Calculated properties

We ran HISS on Pd3Al (P63/mmc) and found that its V/N is 14.5 Å^3/atom.
When W2Rh2CoAl5 (P1) (ordered Cm structure) is calculated with PBEsol, the V/N is 13.7 Å^3/atom.
We ran r2SCAN on SnAl2GeP4 (Fmm2) and found that its V/N is 21.3 Å^3/atom.
We ran r2SCAN on Pd2Co3Pt2Ni (I-4m2) and found that its V/N is 13.2 Å^3/atom.
When LaIr2Ga2 (P4/nmm) is calculated with r2SCAN, the V/N is 18.9 Å^3/atom.
We ran r2SCAN on PbHg2BeTe4 (R3m) and found that its V/N is 34.6 Å^3/atom.
Experiment gives As (R-3m) a volume of 21.52 Å³/atom (299 K, diffraction). We ran CHGNet 0.3.0+D3(BJ) (machine-learned potential) on As (arsenic) (P42/mnm) and found that its V/N is 21.0 Å^3/atom.
When Ti5FeSn2O (Cm) is calculated with SevenNet-0 (machine-learned potential), the V/N is 15.7 Å^3/atom.